DFT results

Formula & Symmetry & System & Method & Remark & Cell volume per atom [Å3/atom] & observed \\
\hline
BiAsO$_4$ & I-4 & at a pressure of 0.5 GPa & PBEsol & - & 22.2 & BiAsO4 (P21/c) at ambient pressure: volume = 13.35 Å³/atom (diffraction) \\
PdPtGeSi & Pm & - & PBE & - & 16.0 & - \\
BaSrV$_2$O$_6$ & Fm-3m & - & PBEsol & - & 11.6 & - \\
CdHgS$_2$ & P-6m2 & - & LDA & - & 25.5 & - \\
In$_2$Ga$_2$SeTe$_3$ & Fmm2 & -1.5% (001) biaxial strain & PET-OMAD-S+D3(BJ) (machine-learned potential) & - & 25.1 & - \\
AgGaSeS & I2$_1$2$_1$2$_1$ & -2% (001) biaxial strain & r²SCAN & - & 22.8 & - \\
BaSrSi$_4$ & I-4m2 & -1.5% (001) biaxial strain & PET-OMAD-S (machine-learned potential) & - & 22.8 & - \\
simple cubic Bi & Pm-3m & at a pressure of 3 GPa & PBE & - & 33.2 & Bi (R-3m) at ambient pressure: volume = 35.38 Å³/atom (diffraction) \\
CuPt-ordered GaAlAs2 & R3m & +3.6% uniaxial strain along [0001] & PBEsol & - & 23.5 & - \\
MgCu2Se2 & P-4m2 & -0.5% uniaxial strain along [100] & PET-MAD-S 1.6 (machine-learned potential) & - & 19.5 & - \\
Ag$_3$Al & Fm-3m & - & EAM (force field) & - & 17.7 & - \\
PbAl$_2$SiO$_6$ & P-3m1 & - & PBE+D3(BJ) & - & 11.6 & - \\
HfTiN2 & Pmmn & -3% biaxial strain in the (001) plane & PET-MAD-S 1.6 (machine-learned potential) & - & 10.3 & - \\
Ti$_3$Ta$_3$C$_4$Si$_2$ & P3m1 & +4.5% (10-10) biaxial strain & PBEsol & - & 12.9 & - \\
MnFePtNi & Pmmm & +1.5% biaxial strain in the (010) plane & PBEsol & not the ground state & 12.2 & - \\
EuMn$_2$Sb$_2$ & P3m1 & at a pressure of 6 GPa & PBE & - & 23.4 & EuMn2Sb2 (P-3m1) at ambient pressure: volume = 27.71 Å³/atom (diffraction) \\
Cu$_2$InAlO$_4$ & P-6m2 & uniaxial [0001] strain of -1% & PET-OMat-S (machine-learned potential) & - & 12.1 & - \\
Ba4Ti3O10 & Cmce & at 6 GPa & rigid-ion Morse (force field) & - & 13.3 & - \\
Ge5C7 & Cm & - & PET-OMat-S (machine-learned potential) & - & 12.8 & - \\
ZrSi2O6 & C2 & - & PBE & - & 15.8 & - \\
Na$_3$CuI$_4$ & R-3m & at a pressure of 1.5 GPa & PBE & - & 29.5 & - \\
Sn$_2$Bi$_2$Se$_5$ & Cm & - & PET-OMat-S (machine-learned potential) & - & 30.5 & - \\
cubic Na$_2$S & - & -0.8% (001) biaxial strain & RPBE & - & 24.9 & unstrained Na2S (Fm-3m): volume = 23.39 Å³/atom (diffraction) \\
smithsonite (ZnCO3) & R-3c & -1.2% uniaxial strain along [0001] & PBEsol & - & 9.3 & unstrained ZnCO3 (R-3c): volume = 9.39 Å³/atom (diffraction) \\
RhGe & Pm-3m & - & r²SCAN & - & 14.3 & RhGe (Pnma): volume = 15.01 Å³/atom (diffraction) \\
Zn$_3$TlCrO$_6$ & R3m & - & PBE+U & - & 12.8 & - \\
cubic CsPbBr3 & Pm-3m & +2% biaxial strain in the (111) plane & AM05 & - & 42.6 & unstrained CsPbBr3 (Pm-3m): volume = 40.45 Å³/atom (diffraction) \\
Ge$_4$SSe$_3$ & Pm & - & rev-vdW-DF2 & - & 22.8 & - \\
HfF$_2$I$_2$ & Cmmm & uniaxial [100] strain of +0.8% & PBE+D3(BJ) & - & 31.1 & - \\
Sn3SiO8 & Cmmm & at 10 GPa & LDA & - & 10.5 & - \\
Mg2CdZnO4 & P4mm & - & MACE-MPA-0 (machine-learned potential) & - & 11.1 & - \\
CuGa$_5$Se$_8$ & P-42m & - & PBEsol & - & 23.4 & - \\